{"formula": "hexagonal strontium nickelate", "sg": "P63/mmc, no. 194", "xc": "HSE", "volume [A^3/atom]": 11.9}
{"formula": "tetragonal YPt2Ni", "sg": "P4/mmm, no. 123", "xc": "BEEF-vdW", "volume [A^3/atom]": 16.9}
{"formula": "triclinic C4H12I4N2", "sg": "P-1, no. 2", "case": "at 4 GPa", "measured": "C4H12I4N2 (P-1) at ambient pressure: volume = 14.31 Å³/atom (85 K, diffraction)", "xc": "r²SCAN", "volume [A^3/atom]": 12.3}
{"formula": "Heusler Co2FeGe", "xc": "GGA-PBEsol", "B0 [GPa]": 210}
{"formula": "ScBr2I", "sg": "C2/m", "case": "-2.4% biaxial strain in the (001) plane", "xc": "LDA", "remark": "doubtful", "orientationally averaged effective hole mass (harmonic average) [m_0]": 0.745}
{"formula": "trigonal Sn2SiSSe5", "sg": "P3m1, no. 156", "xc": "rVV10", "remark": "without LO-TO splitting", "highest phonon wavenumber at q = 0 (without LO–TO splitting) [cm⁻¹]": 405}
{"formula": "trigonal YAuTe2", "sg": "P-3m1, no. 164", "xc": "HSE", "theoretical band gap [eV]": 0.41}
{"formula": "orthorhombic LiMgIr4Sn4", "sg": "Pmm2, no. 25", "case": "+0.75% biaxial strain in the (001) plane", "xc": "r²SCAN", "volume [A^3/atom]": 18.6}
{"formula": "FeMn2Si2", "sg": "Immm", "case": "on the lattice of FeTi2Si2", "xc": "TM", "N(E) within ~0.2 eV of EF [states/eV per atom]": 0.581, "spin polarization near the Fermi level [%]": -19.43, "maximum local spin moment [μB]": 3.126}
{"formula": "tetragonal Ni4BSi", "sg": "P4/mmm, no. 123", "xc": "HSE", "enthalpy of formation [eV/atom]": -0.26}
{"formula": "rhombohedral Ti5Ga2N3", "sg": "R-3m, no. 166", "case": "at 2 GPa", "xc": "WC", "theoretical band gap [eV]": 0.00}
{"formula": "orthorhombic Cs2PtAs2", "sg": "Cmcm, no. 63", "xc": "MACE-MPA-0 (machine-learned potential)", "volume [A^3/atom]": 36.2}
{"formula": "tetragonal W3MoO12", "sg": "I4mm, no. 107", "case": "-1.2% uniaxial strain along [100]", "xc": "HSE", "photon energy at which the absorption coefficient reaches 10 μm⁻¹ [eV]": 2.711, "optical reflectance for 589 nm light [%]": 17.47, "refractive index at a wavelength of 589 nm": 2.436, "refractive index at a wavelength of 193 nm": 2.053, "absorption index k at 193 nm": 1.371}
{"formula": "orthorhombic BSF", "sg": "Amm2, no. 38", "xc": "r²SCAN+D3(BJ)", "remark": "doubtful: two programs disagree under rev-vdW-DF2", "volume [A^3/atom]": 16.9}
{"formula": "tetragonal MgCd2Zn2O5", "sg": "I-4m2, no. 119", "xc": "r²SCAN", "enthalpy of formation [eV/atom]": -1.69}
{"formula": "tetragonal HfV2In", "sg": "P4/mmm, no. 123", "xc": "GGA-PBEsol", "remark": "not the ground state; doubtful; without LO-TO splitting", "highest phonon wavenumber at q = 0 (without LO–TO splitting) [cm⁻¹]": 291}
{"formula": "tetragonal Co2AlSn", "sg": "I4/mmm, no. 139", "xc": "PBEsol+DMFT", "largest persistent d-electron local moment in the paramagnet [μB]": 0.356, "instantaneous d-shell moment (maximum over sites) [μB]": 1.343, "mass enhancement factor": 1.706}
{"formula": "tetragonal VCu3", "sg": "P4/mmm, no. 123", "xc": "GGA-PBEsol", "enthalpy of formation [eV/atom]": 0.06}
{"formula": "monoclinic Nb3VO10", "sg": "Pm, no. 6", "xc": "LAK", "orientationally averaged effective hole mass (harmonic average) [m_0]": 2.111}
{"formula": "1T-titanium disulfide", "xc": "r²SCAN+D3(BJ)", "second-order elastic constant C44 [GPa]": 15.51, "isotropic Poisson ratio (VRH)": 0.206}
{"formula": "cubic BaCa3O4", "sg": "Pm-3m, no. 221", "case": "on the lattice of SrCa3O4", "xc": "SCAN+rVV10", "theoretical band gap [eV]": 2.27}
{"formula": "CrIr2Ni", "sg": "I-4m2", "xc": "GGA-PBEsol", "volume [A^3/atom]": 12.6}
{"formula": "Lu2Zr2S7", "sg": "Fd-3m", "case": "on the lattice of La2Zr2S7", "xc": "r²SCAN", "B0 [GPa]": 61}
{"formula": "Ca8Rh", "sg": "Fm-3m", "xc": "HSE", "Hill-averaged shear modulus GH [GPa]": 8.29, "polycrystalline Young's modulus (Hill) [GPa]": 21.59, "second-order elastic constant C11 [GPa]": 24.48, "second-order elastic constant C12 [GPa]": 15.02, "second-order elastic constant C44 [GPa]": 12.07, "isotropic Poisson ratio (VRH)": 0.302}